First-principles data

At the SevenNet-0 (machine-learned potential) level, IrCo₂PdGa₄ (C2, no. 5) shows an energy of formation of -0.36 eV/atom. According to GGA-PBEsol, Ti₃Ru₂Cu (I4/mmm, no. 139) (I4/mmm site ordering, fraction of unlike pairs = 56%) has an energy of formation of -0.50 eV/atom. According to DFT-LDA, half-Heusler MgCuSb ((001) plane strained biaxially by -1.5%) has a volume of 18.9 Å³/atom. As measured, unstrained MgCuSb (F-43m) has a volume of 19.55 Å³/atom (diffraction). At the GGA-PBEsol level, Co₅NiAl₆ (Cmmm, no. 65) shows a volume of 11.3 Å³/atom. At the HSE level, CeAs₅ (P2₁/m, no. 11) (under 3 GPa) shows a density of states within about 0.4 eV of the Fermi level of 0.176 states/eV per atom and a largest spin moment on one atom of 0.966 μB. According to GGA-PBEsol, Gd₂Co₂B₃C (P1, no. 1) has a volume of 12.9 Å³/atom. According to HISS+SOC, Zr₃TiC₂Ga₂ (P3m1, no. 156) has a density of states within about 0.2 eV of the Fermi level of 0.231 states/eV per atom. According to GGA-PBEsol, Rb₂Ge₂Se₅ (P2₁/c, no. 14) (in the K₂Ge₂Se₅ lattice) (remark: without LO-TO splitting) has a top optical phonon of 322 cm-1.